Simulation summary

crystal  space group  case  theory  remark  result  measured
Cs2TeSe2  Cmc2_1  -  MACE-MPA-0 (machine-learned potential)  -  formation energy -0.87 eV per atom  -
tetragonal rutile SnO2  -  (100) surface, slab thickness = 4.8 Å  DFT (LDA)  -  ionization potential 8.34 eV  SnO2 (rutile, P42/mnm): ionisation energy = 8.5 eV
Sr4Al3GaGe4  P-6m2  -  DFT-PBEsol  -  density of states within about 0.4 eV of the Fermi level 0.407 states/eV per atom; highest zone-centre vibration of the computed cell 356.8 cm⁻¹  -
BaSrMn2O6  P-6m2  -  DFT-PBEsol  not the ground state  density 5.546 g/cm³; mean distance to the nearest neighbour 2.074 Å; lattice constant a 5.550 Å; lattice constant c 4.836 Å; mean distance from Ba to its 12 nearest neighbours 2.880 Å; mean distance from Sr to its 12 nearest neighbours 2.878 Å  -